First-principles data

crystal & space group & system & method & remark & result & lab value \\
\hline
LuO$_{3}$Y(11-20) surface & No. 156 & 3.6 Å thick film & BLYP & - & electron affinity 1.21 eV & - \\
alpha-molybdic anhydride & No. 62 & - & r2SCAN & - & calculated band gap 2.03 eV & band gap = 3.0 eV (orthorhombic layered) \\
hcp copper(0001) surface & - & 6.3 Å thick film & r2SCAN & doubtful & density of states within about 0.2 eV of the Fermi level 0.346 states/eV per atom & - \\
Cd4Hg2S3Se3 & P3m1 & Ga substituting for Hg (next to 4 S), 16.7% Ga & PBE & doubtful: the moment doesn't fit the electron count, so bands are partly filled on this k-mesh & calculated gap between filled and empty levels 0.000 eV & - \\
NNbTa(11-20) surface & No. 156 & 7.7 Å thick film & PW91 & - & density of states within about 0.2 eV of the Fermi level 0.608 states/eV per atom & - \\
C15 Pt$_{2}$Sr & - & Ba replacing Sr, substitution level 1/8 & SCAN & - & density of states within about 0.4 eV of the Fermi level 0.539 states/eV per atom & - \\
yttrium monoaluminate & No. 167 & - & LDA & - & mean electronic relative permittivity 4.257; long-wavelength refractive index (mean over directions) 2.063; birefringence (extraordinary less ordinary index) -0.048 & YAlO3 (Pnma): refractive index = 1.95 (298 K, Ce-activated), size of the birefringence = 0.017 (single crystal, at 589 nm); YAlO3 (orthorhombic distorted perovskite (Pbnm), Pnma): electronic permittivity = 3.625 (single crystal, along b, 300 K, spectroscopic ellipsometry) \\
B3 zinc monoxide & - & neutral Zn vacancy, oxygen-rich, 32 atoms/cell & MACE-MPA-0+D3(BJ) (machine-learned potential) & - & formation energy 1.61 eV & - \\